Computed values

Crystal	Symmetry	Case	Theory	Remark	Result	experiment
MnSe2Zn	R-3m	-	AM05	not the ground state	density of states within about 0.2 eV of the Fermi level 0.400 states/eV per atom; mean Fermi velocity 3.348 10⁵ m/s; spin polarisation near the Fermi level 4.54 %; largest spin moment on one atom 4.171 μB	-
Li6InSn	P-6m2	-	AM05	-	density of states within about 0.2 eV of the Fermi level 0.410 states/eV per atom	-
CoNiTa4	I422	+1% axial strain in the [001] direction	HSE	-	density of states within about 0.2 eV of the Fermi level 0.733 states/eV per atom; energy relative to the unstrained cell 1.650 meV/atom; uniaxial stress, positive in tension 3.469 GPa	-
MoPt6Ti	P4/mmm	-	vdW-DF-cx	-	density of states within about 0.2 eV of the Fermi level 0.960 states/eV per atom; spin polarisation near the Fermi level 43.36 %; largest spin moment on one atom 1.093 μB	-
Au2IrZn3Zr3	P-62m	-	HSE	-	density of states within about 0.2 eV of the Fermi level 0.428 states/eV per atom	-
Co2InY2	Immm	same cell size and shape as Y2Ir2In	GGA-PBEsol	-	density of states within about 0.2 eV of the Fermi level 0.876 states/eV per atom; spin polarisation near the Fermi level 0.24 %; largest spin moment on one atom 0.487 μB	-
MoNi2TiZn2	P-3m1	-	r²SCAN	-	density of states within about 0.2 eV of the Fermi level 0.371 states/eV per atom; Drude plasma energy (mean over directions) 3.053 eV; Drude plasma energy (in the basal plane) 3.007 eV; Drude plasma energy (along c) 3.144 eV; resistivity times mean free path, ρλ (mean over directions) 19.92 10⁻¹⁶ Ω m²; resistivity times mean free path, ρλ (in the basal plane) 20.04 10⁻¹⁶ Ω m²	-
MnNi5	P4/mmm	-	GGA-PBEsol	not the ground state	density of states within about 0.2 eV of the Fermi level 1.708 states/eV per atom; spin polarisation near the Fermi level -36.01 %; shear modulus (Hill average) 115.0 GPa; Young's modulus (Hill average) 289.9 GPa; elastic constant C11 383.9 GPa; elastic constant C12 56.14 GPa	-
WRhCu2	P4/mmm	-	r²SCAN	-	density of states within about 0.2 eV of the Fermi level 1.032 states/eV per atom; mean Fermi velocity 3.138 10⁵ m/s; Drude plasma energy (mean over directions) 5.217 eV; Drude plasma energy (in the basal plane) 5.799 eV; Drude plasma energy (along c) 3.793 eV; resistivity times mean free path, ρλ (mean over directions) 7.218 10⁻¹⁶ Ω m²	-
CNVW	P3m1	-	rev-vdW-DF2	-	density of states within about 0.2 eV of the Fermi level 0.219 states/eV per atom; mean Fermi velocity 2.682 10⁵ m/s	-
NiCuSn4	P4/mmm	+2.4% shear strain between [110] and [001]	rSCAN	-	density of states within about 0.2 eV of the Fermi level 0.347 states/eV per atom	-
HfZrS2Se2	C2/m	on the lattice of HfVS2Se2	r²SCAN	-	density of states within about 0.2 eV of the Fermi level 0.039 states/eV per atom	-
N3Ta2W	Amm2	-	GGA-PBEsol	-	density of states within about 0.2 eV of the Fermi level 0.349 states/eV per atom; shear modulus (Hill average) 216.9 GPa; Young's modulus (Hill average) 546.0 GPa; Drude plasma energy (mean over directions) 4.278 eV; resistivity times mean free path, ρλ (mean over directions) 13.02 10⁻¹⁶ Ω m²; Poisson's ratio (Hill average) 0.258	-
Pd3Cu5	Cmmm	-	DFT-LDA	doubtful	density of states within about 0.2 eV of the Fermi level 0.421 states/eV per atom	-
VTe2	P-3m1	-	DFT-LDA	-	density of states within about 0.2 eV of the Fermi level 0.857 states/eV per atom; mean Fermi velocity 3.003 10⁵ m/s; largest spin moment on one atom 0.000 μB	-
Al2RhRu3Ti2	I-4m2	-	GGA-PBEsol	-	density of states within about 0.2 eV of the Fermi level 0.490 states/eV per atom; shear modulus (Hill average) 109.5 GPa; Young's modulus (Hill average) 283.1 GPa; elastic constant C11 369.5 GPa; elastic constant C12 161.4 GPa; elastic constant C13 150.8 GPa	-
AlBaMgSn2	I-4m2	+0.75% [001]/[100] shear strain	GGA-PBEsol	-	density of states within about 0.2 eV of the Fermi level 0.398 states/eV per atom; energy relative to the unstrained cell 0.085 meV/atom; shear stress 0.123 GPa	-
CeCuGe	P63/mmc	-0.8% biaxial strain in the (0001) plane	r²SCAN	-	density of states within about 0.2 eV of the Fermi level 0.668 states/eV per atom; spin polarisation near the Fermi level 80.44 %; largest spin moment on one atom 0.963 μB; energy relative to the unstrained cell 1.435 meV/atom; mean in-plane stress, positive in tension -1.243 GPa	unstrained CeCuGe (P63/mmc): ordered moment = 1.11 μB (for Ce, 1.5 K, neutron powder diffraction)
Hf5BN4	I4/m	-	HSEsol	-	density of states within about 0.2 eV of the Fermi level 0.209 states/eV per atom	-
CGeSi	P3m1	-1% axial strain in the [0001] direction	r2SCAN+SOC	-	density of states within about 0.2 eV of the Fermi level 0.170 states/eV per atom; energy relative to the unstrained cell 1.371 meV/atom; uniaxial stress, positive in tension -2.747 GPa	-
BiCePd	P6_3/mmc	same cell size and shape as CePdSb	HISS	-	density of states within about 0.2 eV of the Fermi level 0.207 states/eV per atom; spin polarisation near the Fermi level 62.23 %; largest spin moment on one atom 1.015 μB	-
Fe2InY3	P4/mmm	-	TASK	-	density of states within about 0.2 eV of the Fermi level 1.083 states/eV per atom; spin polarisation near the Fermi level -54.98 %; largest spin moment on one atom 2.748 μB	-
Ag2MgSi2Sr	P-3m1	-	HSE	-	density of states within about 0.2 eV of the Fermi level 0.333 states/eV per atom; shear modulus (Hill average) 35.09 GPa; Young's modulus (Hill average) 88.98 GPa; elastic constant C11 143.9 GPa; elastic constant C12 48.31 GPa; elastic constant C13 30.23 GPa	-
MgRhZr2	P4mm	under 4.5 GPa	HISS	-	density of states within about 0.2 eV of the Fermi level 0.364 states/eV per atom; mean Fermi velocity 4.966 10⁵ m/s	-
Al2PdPt	P4/mmm	-	MS1	-	density of states within about 0.2 eV of the Fermi level 0.325 states/eV per atom; mean Fermi velocity 9.465 10⁵ m/s	-
CHf2N3Ti2	P3m1	-	r2SCAN+SOC	-	density of states within about 0.2 eV of the Fermi level 0.297 states/eV per atom	-
AsGeMo	P4/nmm	-	r²SCAN	-	density of states within about 0.2 eV of the Fermi level 0.741 states/eV per atom; Drude plasma energy (mean over directions) 3.685 eV; Drude plasma energy (in the basal plane) 4.008 eV; Drude plasma energy (along c) 2.932 eV; resistivity times mean free path, ρλ (mean over directions) 12.85 10⁻¹⁶ Ω m²; resistivity times mean free path, ρλ (in the basal plane) 11.10 10⁻¹⁶ Ω m²	-
As2CdSn2	R-3m	+4.5% [11-20]/[1-100] shear strain	LAK	-	density of states within about 0.2 eV of the Fermi level 0.253 states/eV per atom	-
N2NbV	Pmc2_1	-	GGA-PBEsol	-	density of states within about 0.2 eV of the Fermi level 0.167 states/eV per atom; shear modulus (Hill average) 237.5 GPa; Young's modulus (Hill average) 577.6 GPa; Poisson's ratio (Hill average) 0.216; longitudinal speed of sound in a polycrystal 9.362 km/s; transverse speed of sound in a polycrystal 5.635 km/s	-
Al3BaGa4	P4/mmm	-	vdW-DF-C09	-	density of states within about 0.2 eV of the Fermi level 0.295 states/eV per atom	-
TiMnCoSn	F-43m	-1.5% biaxial strain in the (001) plane	GGA-PBEsol	-	density of states within about 0.2 eV of the Fermi level 0.290 states/eV per atom; mean Fermi velocity 1.611 10⁵ m/s; energy relative to the unstrained cell 7.010 meV/atom; mean in-plane stress, positive in tension -5.566 GPa	-
Ca2CuPt3	R-3m	-	optB86b-vdW	-	density of states within about 0.2 eV of the Fermi level 0.558 states/eV per atom	-